compound  space group  case  experiment  functional  remark  result
monoclinic GeSb4SnTe8  #12  2D sheet, N = 2 layers  -  LDA  -  electron affinity χ 4.52 eV
Ga3PAs2  Pmn21  -  -  PBEsol+D3(BJ)  doubtful: it includes the strain energy of another functional's geometry  heat of formation -0.30 eV atom⁻¹
cubic Ca2H6Os  #225  (111) face, 4.1 Å thick layer  -  r²SCAN  -  ionization energy 3.83 eV
orthorhombic N3NbTiZr  #44  (010) face, 8.9 Å thick layer  -  PBEsol  doubtful: it includes the strain energy of another functional's geometry  E_surf 1.57 J m-2
trigonal PtS3TeW  #156  -  -  rev-vdW-DF2  -  DOS near E_F (about ±0.4 eV) 0.459 states/eV per atom
MnCoP  Pnma  -  a = 5.96, b = 3.49, c = 6.717 Å (diffraction, on the paper's own axes)  PBE  -  lattice parameter along the a axis 5.895 Å; lattice parameter b 3.458 Å; length of lattice vector c 6.687 Å; ρ_calc 7.058 g/cc; average nearest-neighbor distance 2.263 Å; minimum distance between any two atoms 2.188 Å
trigonal Co2Fe  #164  (0001) face, 12.3 Å thick layer  -  PBE  -  total magnetic moment per atom 1.96 μ_B/atom
MgFeF4  Cmmm  (100) surface, 10.0 Å film  -  r²SCAN  -  electron affinity χ 4.37 eV
Ru2CoNi  Pmmm  -  -  PBEsol  -  incompressibility 290 GPa
rucklidgeite (PbBi2Te4)  R-3m  sheet, 1 layer  PbBi2Te4 (R-3m): band gap = 0.23 eV (an indirect gap, at 17 K, by angle-resolved photoemission, on a single crystal)  r²SCAN+rVV10  -  calculated band gap 1.32 eV
tetragonal niobium disulphide (NbS2)  #141  (001) face, 11.9 Å thick layer  -  r²SCAN  doubtful: it includes the strain energy of another functional's geometry  E_surf 0.49 J m-2
In4Ga2SeS5  -  sheet  -  SCAN  doubtful  ionization energy 6.36 eV
monoclinic Cd4MgS3Se3Zn  #6  -  -  BLYP  -  electron effective mass m* 0.13 m_e
cubic tellurium (Te)  #221  (001) face, 19.2 Å thick layer  -  PBE  -  E_surf 0.13 J m-2
CdO  Fm-3m  (001) surface, 7.2 Å film  CdO (Fm-3m): mean surface energy = 0.5 J/m² (rough surface enthalpy from heat of dissolution of powder, heat of solution calorimetry)  PBEsol  doubtful: it includes the strain energy of another functional's geometry  E_surf 0.75 J m-2
monoclinic HgSeSnTe  #6  in-plane biaxial strain of -1.6%, (100)-oriented, i.e. {100} in the tetragonal setting  -  rVV10  doubtful  DOS near E_F (about ±0.4 eV) 0.373 states/eV per atom
MgZnH4Se2O10  P-1  -  -  HSE06@PBE  -  calculated band gap 5.03 eV
PtCuO2  Pmna  (110) surface, 9.9 Å film  -  PBE  -  electron work function 5.08 eV
orthorhombic Si3Sn  #51  (100) face, 5.9 Å thick hydrogen-passivated film  -  RPBE  -  ionization energy 4.73 eV
trigonal CSi12Sn3  #156  -  -  vdW-DF2  -  DOS near E_F (about ±0.4 eV) 0.115 states/eV per atom
cubic manganese monogermanide (MnGe)  #198  (001) face, 7.0 Å thick layer  -  PBEsol  -  E_surf 1.66 J m-2
NiAsSe3  C2/m  -  -  rev-vdW-DF2  -  lattice parameter along the a axis 6.515 Å; lattice parameter b 11.10 Å; length of lattice vector c 6.160 Å; ρ_calc 5.863 g/cc; average nearest-neighbor distance 2.441 Å; lattice parameter β (conventional cell) 109.5 °
orthorhombic platinum monogermanide  -  (001) face, 12.2 Å thick layer  -  PBE  -  electron work function 4.63 eV
C11b moly disilicide  -  (001) face, 3.9 Å thick layer  -  SevenNet-l3i5 (machine-learned potential)  -  E_surf 1.25 J m-2
Hf4Sc2FeSb2  Amm2  -  -  PBEsol  -  average distance from Hf to its 2 nearest neighbors 2.801 Å
triclinic Ge5Si7  #1  point defect In_Ge (site 5 of 5), 1 in every 10 substituted  -  MACE-MPA-0 (machine-learned potential)  -  substitutional energy 1.01 eV
La2O3  C2/m  Cl substituting for O (12-fold site), under -4.5% of biaxial strain in the (11-20) plane, 1 in 15  -  PBEsol+D3  doubtful: it includes the strain energy of another functional's geometry  substitutional energy 3.70 eV
orthorhombic antimony(III) selenide (Sb2Se3)  #62  2D sheet, N = 2 layers  Sb2Se3 (orthorhombic, Pbnm setting, Pnma): ionisation energy = 5.13 eV ((100) face, XPS valence band edge and secondary electron cut-off)  r²SCAN+D3(BJ)  -  ionization energy 5.13 eV
cubic CsI6RbSn  #216  point defect Nb_Sn, 1 in every 4 substituted  -  PBE  -  calculated occupied-unoccupied gap 0.000 eV
Bi2InSbTe6  Pm  -  -  PET-OMat-S+D3(BJ) (machine-learned potential)  without LO-TO splitting  highest optical phonon frequency at Γ 154 1/cm
tetragonal P2S6Zr  #84  -  -  PET-OMAD-S (machine-learned potential)  -  atomic volume 23.6 Å3/atom
orthorhombic MoP2Ti  #44  (010) face, 8.3 Å thick layer  -  PBE  -  electron work function 4.58 eV